Calculated properties

Q: What does DFT (r2SCAN) give for CoAl4As4Se (space group R3m, #160)?
A: The average volume per atom is 22.7 Å³/atom.

Task: estimate the hybrid DFT (HSE06) result for Mg2Pd2Al (space group C2/m, #12).
Answer: average volume per atom 17.4 Å³/atom

Q: What does r2SCAN-L give for SrMgBr2 (space group R-3m, #166)?
A: The average volume per atom is 46.9 Å³/atom.

As measured, unstrained CoPtF6 (R-3) has a volume of 12.46 Å³/atom (diffraction).
Task: estimate the hybrid DFT (HSE06) result for CoPtF6 (space group R-3, #148) (+0.8% biaxial strain in the (10-10) plane).
Answer: average volume per atom 13.1 Å³/atom

Task: estimate the DFT (LDA) result for Sr2MgTeO6 (space group C2/m, #12).
Answer: average volume per atom 12.1 Å³/atom

Q: What does SevenNet-0 (machine-learned potential) give for Hf4Nb4NiPd3 (space group I4mm, #107)?
A: The average volume per atom is 18.0 Å³/atom.

Task: estimate the HSE12 result for ordered Hf0.5Ti0.5Au (space group P4mm, #99) (-0.75% biaxial strain in the (001) plane).
Answer: average volume per atom 17.9 Å³/atom

Q: What does BEEF-vdW give for La2MoWN6 (space group Pm) (remark: doubtful: this method may have relaxed the cell to another structure than the given one)?
A: The average volume per atom is 13.8 Å³/atom.